In experiments on Al2SiO5 (Pnma), the band gap is 9.1 eV (single crystal, XPS valence edge plus core-level electron energy loss onset). HSE06 hybrid DFT gives Al₂SiO₅ [P1̄] a calculated smallest direct gap of 6.86 eV.
HSE06 hybrid DFT predicts that CaAc₂GeO₆ [R3̄] has a calculated smallest direct gap of 6.34 eV, a calculated density of 8.11 g/cc and an energy relative to competing phases of 51 meV atom⁻¹.